First-principles data

Q: What does r2SCAN give for Ir2B3 (space group P63/mmc)?
A: The B$_0$ is 301 GPa.

Task: estimate the r2SCAN, harmonic result for NiCu3 (space group Pm-3m).
Answer: maximum phonon frequency (r2SCAN) 278 cm^-1, minimum r2SCAN phonon frequency at cell-doubling zone-boundary points (negative if imaginary) 120 cm^-1, r2SCAN first phonon gap ω$_{top}$/ω$_{bottom}$ (no gap = 1) 1, RMS displacement of Ni along one axis at 0 K (r2SCAN) 0.0411 Å, average vibrational frequency of Ni (r2SCAN) 192 cm^-1 and mean force constant of Ni (r2SCAN) 137 N/m

Task: estimate the r2SCAN result for CsAmO$_4$ (space group P2$_1$/c, monoclinic).
Answer: calculated band gap E$_g$ 0.42 eV

Task: estimate the the bands' velocities (r2SCAN, with PBEsol's spin-orbit correction) result for Pd$_5$Ag$_3$Au$_4$ (space group Pmm2, orthorhombic).
Answer: unscreened plasma frequency ω$_p$ from the r²SCAN functional 4.28 eV

Task: estimate the r2SCAN+rVV10 result for Cs4Cd2GeSiTe8 (space group Cc).
Answer: B$_0$ 19 GPa

Q: What does HSE06 give for GeAs (space group Pbam, orthorhombic)?
A: The E$_{form}$ is -0.06 eV/atom.

Q: What does r2SCAN give for monoclinic Ga$_2$S$_3$ (space group Cc, monoclinic)?
A: The E$_{form}$ is -0.81 eV/atom.
In the lab, Ga2S3 (Cc) shows a formation enthalpy of -516 kJ/mol (298 K, thermochemical tables).

Task: estimate the r2SCAN+rVV10 result for the (100) facet of TlNbI$_3$Br$_2$Cl (space group P1, triclinic) (remark: perhaps lowered by a distortion).
Answer: surface energy per unit area 0.16 J/m²

Task: estimate the r2SCAN+U result for InV$_7$O$_{18}$ (space group R32, rhombohedral) (remark: the magnetic order is undecided).
Answer: net magnetic moment μ 0.08 Bohr magnetons per atom

Q: What does r2SCAN, for one domain at 0 K give for BiInO3 (space group R3c)?
A: The absolute c-axis piezoelectric strain coefficient d$_{33}$ is 11.9 pC/N.

Task: estimate the r2SCAN result for Hf$_2$S (space group P6$_3$/mmc, hexagonal).
Answer: shear modulus 82 GPa and Young modulus 205 GPa

Q: What does r2SCAN, from the elastic constants give for SiTe$_2$O$_8$ (space group P$\bar{1}$, triclinic)?
A: The longitudinal sound velocity v$_l$ (polycrystalline average) is 6.73 km s⁻¹, the v$_t$ (polycrystal) is 4.29 km s⁻¹ and the Debye characteristic temperature from elastic data is 592 K.

Task: estimate the r2SCAN result for the (10-10) surface of Ba6PtGeBi (space group P-6).
Answer: surface energy per unit area 0.37 J/m²

Task: estimate the r2SCAN result for AgZn$_3$ (space group Pmmn, orthorhombic).
Answer: root mean square Fermi velocity 13.28 10⁵ m/s, Drude plasma frequency for E ∥ a 8.30 eV, plasma frequency for light polarized along b 8.74 eV and plasma frequency for light polarized along c 7.53 eV

Task: estimate the r2SCAN result for the (02$\bar{2}$1) facet of N-phase NaNbO$_3$.
Answer: surface energy per unit area 1.05 J/m²

Q: What does r2SCAN+U give for Sr$_3$AgCu$_2$O$_6$ (space group Cmcm, orthorhombic)?
A: The shear modulus is 42 GPa and the Young modulus is 111 GPa.